Computed values

At the SevenNet-l3i5 (machine-learned potential) level, Si4GeSn3 (space group Cm) (-3% uniaxial strain along [100]) shows a ΔE vs. the undeformed cell of 5.350 meV atom⁻¹ and a σ<sub>uniaxial</sub> (tensile > 0) of -2.187 GPa.

At the optB88-vdW level, YLa<sub>2</sub>Al (space group P4/mmm, tetragonal) (with the lattice vectors of MgLa<sub>2</sub>Y) shows a calculated energy band gap of 0.0 eV.

According to HSE06 hybrid DFT, AlFe<sub>2</sub>Si<sub>2</sub> (space group P-3m1, trigonal) has a D(E) averaged from about 0.2 eV below to about 0.2 eV above E<sub>F</sub> of 0.644 states/eV per atom.

According to r²SCAN+D3(BJ), HfMg<sub>2</sub>O<sub>4</sub> (space group C2/m, monoclinic) has a static relative permittivity of 13.

At the GGA-PBEsol level, NiSrH<sub>6</sub> (space group R-3m, rhombohedral) shows a directionally averaged hole effective mass (harmonic mean) of 0.528 m0, a G<sub>Hill</sub> of 25.81 GPa, a Hill-averaged Young's modulus of 63.99 GPa, an elastic constant C<sub>11</sub> of 82.53 GPa and an elastic constant C<sub>12</sub> of 19.51 GPa.

According to HSE06 hybrid DFT, Au<sub>5</sub>Sc (space group P-62m, hexagonal) has a wavenumber of the lowest-lying optical phonon at the Brillouin zone centre (negative if imaginary) of 49.81 cm-1.

At the DFT-LDA level, Pt<sub>3</sub>K<sub>2</sub>Se<sub>4</sub> (space group Fmmm, orthorhombic) (remark: doubtful: it relaxed to a cell whose proportions differ from the given one's by over 8%) shows a ΔH<sub>f</sub> of -0.6 eV atom⁻¹.

According to GGA-PBEsol, RuLaNaH<sub>6</sub> (space group F-43m, cubic) (sheared by +6.75% between the [001] and [110] axes) has a static relative permittivity of 12.

According to evGW0@r²SCAN, ordered Ca<sub>2</sub>CdSb<sub>0.5</sub>As<sub>0.5</sub>Bi (space group Cm, monoclinic) has a calculated minimum direct band gap of 0.925 eV.

According to GGA-PBEsol, CaPdTe (space group I41md) (remark: without LO-TO splitting) has a highest phonon wavenumber at q = 0 (without LO–TO splitting) of 209 cm-1.

At the DFT-LDA level, Al<sub>2</sub>Ni (space group Fm-3m, cubic) (remark: without LO-TO splitting) shows a highest phonon wavenumber at q = 0 (without LO–TO splitting) of 325 cm-1.

According to r2SCAN meta-GGA, Li2BaSbP (space group I4mm) has a crystallographic density D<sub>x</sub> of 4.289 g/cm^3, an average nearest-neighbour interatomic distance of 2.799 Å, a lattice constant a of 4.632 Å, a c lattice constant of 10.97 Å and a ⟨d<sub>NN</sub>⟩ (Sb site, 5-fold coordination) of 2.753 Å.

According to HLE16, ordered Hg<sub>0.2</sub>Zn<sub>0.8</sub>S<sub>0.2</sub>Te<sub>0.8</sub> (space group I-4, tetragonal) has a directionally averaged hole effective mass (harmonic mean) of 0.362 m0.

Experimentally, CaCl2 (Pnnm) has a volume of 28.09 Å³/atom (diffraction). According to PET-MAD-S 1.6 (machine-learned potential), PbCl2-type CaCl<sub>2</sub> has an atomic volume of 23 Å³/atom.

According to GFN1-xTB (tight binding), ordered Sn<sub>0.25</sub>Si<sub>0.125</sub>Ge<sub>0.625</sub> (space group Cm, monoclinic) (+3% (001) biaxial strain, out-of-plane dimension fixed) has a ΔE vs. the undeformed cell of 20.88 meV atom⁻¹ and a half-trace of the in-plane stress tensor (compression negative) of 4.024 GPa.

According to r2SCAN meta-GGA, Hf<sub>5</sub>BN<sub>4</sub> (space group I4/m, tetragonal) (at p = 1.5 GPa) has a D(E) averaged from about 0.2 eV below to about 0.2 eV above E<sub>F</sub> of 0.242 states/eV per atom.